DFT results

In experiments on unstrained GaAs (P63mc), a = 3.989, c = 6.564 Å (powder). In experiments on unstrained GaAs (sphalerite, F-43m), the density is 5318 kg/m³. wurtzite GaAs [P63mc] (-1% biaxial strain in the (11-20) plane) was studied in r²SCAN, where its lattice constant a equals 3.969 Å, its unit cell dimension c equals 6.523 Å, its density equals 5.356 g cm⁻³, its mean nearest-neighbour (NN) spacing equals 2.435 Å, its shortest As nearest-neighbour distance equals 2.435 Å and its maximum distance from As to its first-shell neighbors equals 2.445 Å. CrRu2Zn [Fm-3m] (under 10 GPa) was studied in r²SCAN, where its lattice constant a equals 5.840 Å, its density equals 10.65 g cm⁻³, its mean nearest-neighbour (NN) spacing equals 2.529 Å and its Cr-site bond length averaged over the 8 nearest neighbours equals 2.529 Å.